At the r2SCAN+rVV10 level, C16H28Mg3N2O24 (P-1, triclinic) shows an electron mass (along c) of 2.0 m_e.
At the r2SCAN+rVV10 level, Ho3 Pu1 S8 Tl4 (R-3m, rhombohedral) shows an electron mass (in the ab plane) of 7.6 m_e.
At the r2SCAN+rVV10 level, BaAgVS4 (P21/m) shows an electron mass (along b) of 1.7 m_e, an electron mass (at 17° from a) of 1.8 m_e and an electron mass (at 17° from the normal to the ab plane) of 2.2 m_e.
At the DFT (r2SCAN) level, SrTiO3 (R-3) shows an electron mass (in the ab plane) of 4.6 m_e and an electron mass (along c) of 18 m_e. Experimentally, SrTiO3 (Pm-3m) has an electron mass of 1.8 mₑ (roughly, a density-of-states mass, at light doping, below 9 K, from the electronic specific heat, on Nb-doped single crystals).
According to r2SCAN+rVV10, C12H11N5O (P21, monoclinic) has an electron mass (along b) of 9.0 m_e and an electron mass (at 8° from the normal to the bc plane) of 29 m_e.
At the r2SCAN+rVV10 level, Br2 Cd1 H2 Se1 (Cmc21, orthorhombic) shows an electron mass (along c) of 0.31 m_e, an electron mass (along b) of 0.35 m_e and an electron mass (along a) of 0.39 m_e.
At the DFT (r2SCAN) level, Na4Au2AsP (Amm2) shows an electron mass (along a) of 0.078 m_e, an electron mass (along b) of 0.52 m_e and an electron mass (along c) of 0.71 m_e.
According to r2SCAN+rVV10, Na2SiO2(OH)2·4H2O (P-1) has an electron mass (at 3° from c) of 0.52 m_e and an electron mass (across that direction) of 0.53 m_e.
At the r2SCAN+rVV10 level, C5H15B10IO2 (P-1, triclinic) shows an electron mass (at 5° from [110]) of 4.2 m_e and an electron mass (at 24° from the normal to the bc plane) of 7.1 m_e.
At the r2SCAN+rVV10 level, Hg2SBrCl (C2/m) shows an electron mass (along b) of 0.22 m_e, an electron mass (at 11° from the normal to the bc plane) of 0.30 m_e and an electron mass (at 11° from c) of 0.49 m_e.
According to DFT (r2SCAN), RaTi(AsO4)2 (C2/m) has an electron mass (along b) of 0.90 m_e and an electron mass (along a) of 1.7 m_e.
At the r2SCAN+rVV10 level, K5AuO2I2 (Pbam) shows an electron mass (along c) of 0.45 m_e, an electron mass (along b) of 0.87 m_e and an electron mass (along a) of 2.1 m_e.
According to r2SCAN+rVV10, Bi2 Ge1 Po4 (R-3m, rhombohedral) has an electron mass (in the ab plane) of 0.081 m_e and an electron mass (along c) of 0.17 m_e.
According to DFT (r2SCAN), Bi2P4O13 (C2/c) has an electron mass (along c) of 0.87 m_e, an electron mass (along b) of 1.4 m_e and an electron mass (normal to the bc plane) of 7.2 m_e.
According to r2SCAN+U+rVV10, Cl6 K2 Mg1 Mn1 (R-3m, rhombohedral) has an electron mass (in the ab plane) of 7.3 m_e.
According to r2SCAN+U+rVV10, Cl7 Cs1 Ti2 (P21/m, monoclinic) has an electron mass (along c) of 7.8 m_e.
At the r2SCAN+U level, CoAuO2 (R-3m) shows an electron mass (in the ab plane) of 0.88 m_e and an electron mass (along c) of 0.65 m_e.
At the DFT (r2SCAN) level, Mg3 Nb2 O8 (C2/m, monoclinic) shows an electron mass (at 15° from c) of 2.5 m_e, an electron mass (along b) of 6.2 m_e and an electron mass (at 15° from the normal to the bc plane) of 7.7 m_e.
At the r2SCAN+rVV10 level, La2CuGaSe5 (Cmc21) shows an electron mass (along a) of 0.17 m_e, an electron mass (along c) of 0.68 m_e and an electron mass (along b) of 0.72 m_e.
At the r2SCAN+U level, Cr1 O9 P3 (C2/c, monoclinic) shows an electron mass (along c) of 23 m_e and an electron mass (along b) of 30 m_e.
At the r2SCAN+rVV10 level, RbTl2In3Br6 (C2/m) shows an electron mass (at 2° from the normal to the bc plane) of 0.57 m_e and an electron mass (across that direction) of 0.33 m_e.
According to r2SCAN+rVV10, C7H12N2O6 (P21, monoclinic) has an electron mass (along a) of 1.1 m_e and an electron mass (along b) of 1.6 m_e.
According to r2SCAN+rVV10, Cl6 K2 Li1 Rh1 (P-3m1, trigonal) has an electron mass (in the ab plane) of 1.0 m_e and an electron mass (along c) of 12 m_e.
According to DFT (r2SCAN), Ba1 F5 Sc1 (C2/c, monoclinic) has an electron mass (along a) of 10 m_e, an electron mass (along c) of 19 m_e and an electron mass (along b) of 21 m_e.